Calculated properties

Ga₄TeSeS₂ (P3m1), biaxially strained by +0.8% in the (0001) plane by PBE+D3(BJ) => volume per atom 24.6 Å3/atom
thulium nickel silicide TmNi₂Si₂ (I4/mmm) by MACE-MPA-0 (machine-learned potential) => volume per atom 14.8 Å3/atom
ZrPtNiSi2 (I-4m2) by PBE => electronic density of states near the Fermi level (within about 0.2 eV) 0.686 states/eV per atom, shear modulus (VRH average) 63.49 GPa, Young's modulus E in the Hill approximation 169.8 GPa, elastic constant C11 230.7 GPa, elastic constant C12 117.9 GPa, elastic constant C13 151.4 GPa
ordered Sn₀.₂₅Si₀.₆₂₅Ge₀.₁₂₅ (P3m1), uniaxial strain ∥ [112̄0]: +1%, transverse dimensions constant by GFN1-xTB (tight binding) => strain energy per atom 0.723 meV/atom, uniaxial stress (+ tensile, − compressive) 0.972 GPa
NbCrS₂Se₂ (P2/m), uniaxial strain ∥ [010]: +2.4%, transverse dimensions constant by rev-vdW-DF2 => electronic density of states near the Fermi level (within about 0.2 eV) 0.444 states/eV per atom, spin polarization near EF 22.06 %, maximum local spin moment 2.470 μ_B, strain energy per atom 4.074 meV/atom, uniaxial stress (+ tensile, − compressive) 2.827 GPa
ordered WSe₀.₅Te₁.₅ (P3m1), uniaxial strain ∥ [112̄0]: +2.4%, transverse dimensions constant by LDA => strain energy per atom 6.321 meV/atom, uniaxial stress (+ tensile, − compressive) 3.592 GPa
tungsten disulfide (P6₃/mmc), at the lattice parameters of WSe₂ by r2SCAN+rVV10 => minimum optical phonon frequency ω_min at the Γ point (imaginary modes negative) 13.93 cm^-1
NbCoTe2, sheet, -1% biaxial strain in its plane by PBEsol => strain energy per atom 2.187 meV/atom, average in-plane stress σ2D (+ tensile, − compressive) -1.176 N/m
tetragonal perovskite barium titanate by PBEsol => minimum optical phonon frequency ω_min at the Γ point (imaginary modes negative) -115.7 cm^-1, relative permittivity εr (electronic contribution, averaged over directions) 6.199, polarization-averaged long-wavelength refractive index 2.490, double refraction (ne − no) -0.161 [measured: electronic permittivity 5.8 (square of refractive index), refractive index 2.4 (average index), size of the birefringence 0.056 (single crystal, at 546 nm, 298 K)]
PbSiGe2 (P-4m2), -0.5% biaxial strain in the (001) plane by r2SCAN => ε⊥ (normal to the (001) plane) 0.410 %
ordered W₀.₅Mo₀.₅ (Cmme), biaxially strained by -1.6% in the (001) plane by PBE => electronic density of states near the Fermi level (within about 0.2 eV) 0.547 states/eV per atom
face-centered cubic copper by EAM (force field) => volume per atom 11.8 Å3/atom [measured: volume 11.79 Å³/atom (293 K, diffraction)]
ordered Zr₀.₇₅Ti₀.₂₅Se₂ (I4̄2m) by MACE-MPA-0 (machine-learned potential) => elastic constant C11 100.7 GPa, elastic constant C12 75.51 GPa, elastic constant C13 44.64 GPa, elastic constant C33 100.3 GPa, elastic constant C44 -31.86 GPa
WSTe (P6₃mc) by PBE+D3(BJ) => volume per atom 20.3 Å3/atom
thallium zinc bromide Tl₂ZnBr₄ (P2₁) by LDA => formation energy -1.05 eV per atom
Ta2O5 (C2/m) by PBE+U => calculated Eg^dir 3.022 eV [measured: Ta2O5 (Amm2): band gap 4.0 eV (powder, diffuse reflectance)]
Ca₂Mg₄AsBi₃ (Cm), -1.2% strain applied along the [001] axis by PBE => lattice parameter a 17.20 Å, b 4.704 Å, cell length c 8.019 Å, density ρ 5.085 g/cm3, average nearest-neighbor distance 2.891 Å, d_min(As–first shell) 2.700 Å
molybdenum tin sulfide Mo₆SnS₈ (R3̄), biaxially strained by +1.6% in the (101̄0) plane by PBEsol => strain energy per atom 4.058 meV/atom, ⟨σ∥⟩ (tension positive) 2.281 GPa
MoAs (P63/mmc) by PBE => electronic density of states near the Fermi level (within about 0.2 eV) 0.504 states/eV per atom
Fe2CoNi (Cmmm) by PBE => magnetic moment 1.84 Bohr magnetons per atom
TiO2 (Pnma) by HSEsol => calculated Eg^dir 4.854 eV [measured: TiO2 (anatase, I41/amd): smallest direct gap 3.5 eV]
ordered Ge₀.₂₅Si₀.₇₅ (P3m1), biaxially strained by +1.5% in the (0001) plane by Tersoff (force field) => minimum optical phonon frequency ω_min at the Γ point (imaginary modes negative) 140.6 cm^-1
thallium gallium aluminum phosphide TlGa₃AlP₅ (R3m) by PBEsol => hole effective mass mh* harmonically averaged over directions 0.216 m₀
aluminum tantalum nitride Al₃Ta₃N₈ (P6̄), P = 10 GPa by CHGNet 0.3.0 (machine-learned potential) => volume per atom 12.3 Å3/atom